First-principles data

Q: What does r2SCAN+rVV10 give for Sr<sub>8</sub>Sn<sub>8</sub>HF<sub>31</sub> (P1, triclinic)?
A: The density is 4.89 g/cm³, the energy above competing phases is 8 meV/atom and the cohesive energy is 4.81 eV/atom.

Q: What does r²SCAN give for In<sub>2</sub>SiB<sub>6</sub>O<sub>12</sub> (R-3, rhombohedral)?
A: The formation energy is -2.32 eV per atom.

Q: What does HSE give for Y<sub>3</sub>Sc<sub>2</sub>Ga<sub>3</sub>O<sub>12</sub> (P31m, trigonal)?
A: The calculated least direct gap is 4.79 eV.

Task: estimate the r²SCAN result for CuGa<sub>3</sub>P<sub>2</sub>S<sub>2</sub> (P-4m2, tetragonal).
Answer: shear modulus 47 GPa and Young's modulus 119 GPa

Q: What does RPBE give for TiRu<sub>2</sub>OsAl<sub>2</sub> (P-3m1, trigonal)?
A: The adsorption energy of H by RPBE is -0.85 eV.

Task: estimate the r²SCAN result for Ca<sub>2</sub>Zr<sub>3</sub>Ge<sub>4</sub> (P4<sub>1</sub>2<sub>1</sub>2, tetragonal).
Answer: mean energy of a set of vacancies 1.84 eV

Task: estimate the r2SCAN+U result for CuIn<sub>11</sub>W<sub>12</sub>O<sub>48</sub> (Cm, monoclinic).
Answer: calculated band gap 0.80 eV

Task: estimate the r²SCAN result for CoNi<sub>5</sub>Al<sub>2</sub> (I4/mmm, tetragonal).
Answer: bulk modulus 196 GPa

Task: estimate the r2SCAN+DMFT at 1000 K with a fixed double counting and with a U on the anions, paramagnetic, from the conductivity under 0.5 eV result for Ti<sub>3</sub>VO<sub>6</sub> (R-3, rhombohedral) (double counting: fixed, kelvin: 1000, wavelength: 633).
Answer: plasma energy of the conductivity under 0.5 eV by DMFT 2.07 eV

Q: What does r²SCAN give for a Lu<sub>6</sub>MgPt<sub>7</sub>(02-21) slab (R-3, rhombohedral)?
A: The work function is 3.57 eV.

Q: What does r²SCAN give for RbMgSb (P4/nmm, tetragonal)?
A: The shear modulus is 14 GPa and the Young's modulus is 35 GPa.

Q: What does r²SCAN give for an ordered Cd<sub>0.5</sub>Zn<sub>0.5</sub>O(201) slab (P4<sub>1</sub>2<sub>1</sub>2, tetragonal)?
A: The surface energy is 0.91 J/m².

Task: estimate the r²SCAN result for La<sub>3</sub>Ge<sub>2</sub>Si (Cmcm, orthorhombic).
Answer: shear modulus 39 GPa and Young's modulus 97 GPa

Q: What does r2SCAN+rVV10 give for Cu<sub>2</sub>MgSiS<sub>4</sub> (I-42m, tetragonal)?
A: The volume is 18.4 Å³ per atom.
In experiments on Cu2MgSiS4 (Pmn21), the volume is 18.83 Å³/atom (293 K, diffraction).

Task: estimate the HSE result for HfTiO4 (Pca21).
Answer: calculated least direct gap 4.64 eV and calculated band gap with spin-orbit coupling 4.64 eV
Experimentally, HfTiO4 (orthorhombic, Pbcn) has an optical gap of 3.42 eV (film, as deposited, indirect allowed transition, XPS Hf:Ti 0.48:0.52, optical absorption).

Q: What does r2SCAN+rVV10 give for a Lu<sub>3</sub>Pd<sub>4</sub>(14-50) slab (R-3, rhombohedral)?
A: The work function is 3.84 eV.

Task: estimate the r²SCAN result for MgTiSi<sub>2</sub>Te<sub>6</sub> (R3, rhombohedral).
Answer: density 4.79 g/cm³, energy above competing phases 20 meV/atom and cohesive energy 3.44 eV/atom

Q: What does r²SCAN give for TaPd<sub>2</sub>Cu (P4/mmm, tetragonal)?
A: The volume is 14.7 Å³ per atom.

Q: What does r²SCAN give for SrAg<sub>35</sub> (P-6m2, hexagonal)?
A: The volume is 17.8 Å³ per atom.

Task: estimate the r2SCAN+rVV10 result for AcCl<sub>3</sub> (P6<sub>3</sub>/m, hexagonal).
Answer: bulk modulus 32 GPa

Q: What does r²SCAN give for ordered Zr<sub>0.8</sub>Ti<sub>0.2</sub>C (C2/m, monoclinic)?
A: The formation energy is -0.95 eV per atom.

Task: estimate the r²SCAN result for a neutral vacant Ir site in RuIr<sub>3</sub>Ga<sub>4</sub> (Im-3m, cubic) (Ir-rich growth conditions).
Answer: formation energy 0.80 eV

Q: What does r2SCAN+rVV10 give for In<sub>19</sub>As<sub>14</sub>Te<sub>7</sub> (P31m, trigonal)?
A: The volume is 30.4 Å³ per atom.

Q: What does r2SCAN+U give for AlTi15O32 (Amm2)?
A: The formation energy is -3.24 eV per atom.